DFT results

DFT (r2SCAN) run on SrCu2BiF8 [P-1, No. 2] finished: volume per atom = 14.3 Å^3/atom
DFT (PBEsol) run on CuTlTe2 [P-4m2] finished: lowest optical phonon frequency at Γ (imaginary shown as negative) = 35.27 cm⁻¹
DFT (r2SCAN) run on FeNi3 [I4/mmm], on the lattice of FePd3 finished: near-Fermi-level density of states (DOS, window half-width ≈ 0.2 eV) = 0.946 states/eV per atom, mean carrier speed at the Fermi energy = 2.709 10⁵ m/s, spin polarization ratio near the Fermi energy = -67.18 %, largest single-site spin moment (m_max) = 3.435 μ_B, orbital part of the moment on the most strongly magnetic element = 0.067 μ_B [measured: unstrained FeNi3 (Cu3Au type, Pm-3m): ordered moment = 2.99 μB (for Fe, ordered state)]
DFT (LDA) run on In6Al2O [Fm-3m, No. 225] finished: volume per atom = 21.4 Å^3/atom
OFR2 run on CoCr2Se4 [C2/m] finished: total magnetic moment per atom = 1.00 μ_B/atom
DFT (PBEsol) run on TaW6 [C2/m, No. 12] finished: near-Fermi-level density of states (DOS, window half-width ≈ 0.2 eV) = 0.366 states/eV per atom
PET-OMat-S (machine-learned potential) run on ZnMn2GeO6 [R3, No. 146] finished: lowest optical phonon frequency at Γ (imaginary shown as negative) = 101.8 cm⁻¹
optB88-vdW run on Sc4Mn4PbSi3 [I4mm], spins alternating (110) planes finished: total magnetic moment per atom = 0.00 μ_B/atom
HSE06+D3(BJ) run on Ta2SnS6 [P1, No. 1], Cm ordering finished: calculated energy band gap = 0.58 eV
rVV10 run on NpO2F2 [R-3m, No. 166], uniaxial strain ε = +3% along [11-20] finished: largest single-site spin moment (m_max) = 0.785 μ_B, uniaxial stress σ (positive in tension) = 3.455 GPa
PET-MAD-S 1.6 (machine-learned potential) run on RbLiHfF6 [P312, No. 149] finished: G_VRH = 13.47 GPa, aggregate Young's modulus Y (VRH) = 34.95 GPa, second-order elastic constant C11 = 52.38 GPa, second-order elastic constant C12 = 22.85 GPa, second-order elastic constant C13 = 17.31 GPa, second-order elastic constant C33 = 42.36 GPa
GAM run on NiRh3Co4 [P4mm, No. 99], uniaxial strain ε = -1.5% along [110] finished: total magnetic moment per atom = 1.30 μ_B/atom
HSE06+D3 run on C12H8N2O4 [P-1, No. 2], at 4 GPa finished: volume per atom = 8.1 Å^3/atom [measured: C12H8N2O4 (P-1) at ambient pressure: volume = 9.78 Å³/atom (298 K, diffraction)]
GLLB-SC run on Mg3In2P4 [C2/c, No. 15], at 6 GPa finished: hole conductivity effective mass (directional harmonic mean) = 0.520 m₀
hybrid DFT (HSE06) run on Y2ScGaN4 [Pmmm] finished: calculated minimum direct energy gap = 1.544 eV
DFT (r2SCAN) run on Au2ZnSiS2Te2 [C2] finished: median energy of optical excitations = 4.419 eV
r²SCAN+SOC run on YZr2Ge4 [Immm, No. 71] (remark: doubtful: it includes the strain energy of another functional's geometry) finished: heat of formation = -0.71 eV atom⁻¹
DFT (PBEsol) run on Nb2MoIr [Fm-3m, No. 225] finished: near-Fermi-level density of states (DOS, window half-width ≈ 0.2 eV) = 0.849 states/eV per atom, mean carrier speed at the Fermi energy = 4.032 10⁵ m/s, G_VRH = 99.64 GPa, aggregate Young's modulus Y (VRH) = 264.9 GPa, second-order elastic constant C11 = 387.2 GPa, second-order elastic constant C12 = 194.5 GPa
hybrid DFT (HSE06) run on Ba3Mg2Cu2As4 [P-3m1, No. 164], uniaxial strain ε = -1% along [11-20] finished: volume per atom = 25.8 Å^3/atom
hybrid DFT (HSE06) run on Ga2Al4Sb3As3 [P3m1, No. 156] finished: calculated minimum direct energy gap = 0.968 eV
MACE-MPA-0 (machine-learned potential) run on LiBa2O6Br [Fm-3m, No. 225] finished: longitudinal wave velocity of the polycrystalline aggregate = 5.028 km/s, isotropic aggregate VS = 2.783 km/s, θD from elastic constants = 386.8 K
MS-PBEl run on CrB [Cmcm, No. 63], [001]–[010] shear strain: +4.5% finished: calculated energy band gap = 0.00 eV [measured: unstrained CrB (orthorhombic, Bf type, Cmcm): band gap = 0 eV (metallic, no gap)]
MACE-MPA-0 (machine-learned potential) run on FePt5Zn4 [P4/mmm] finished: second-order elastic constant C44 = 81.50 GPa, polycrystalline Poisson's ratio ν (Hill average) = 0.329, longitudinal wave velocity of the polycrystalline aggregate = 4.307 km/s, isotropic aggregate VS = 2.173 km/s, θD from elastic constants = 297.8 K
DFT (r2SCAN) run on Ag2MgGeSe2Te2 [P1, No. 1] finished: calculated energy band gap = 0.00 eV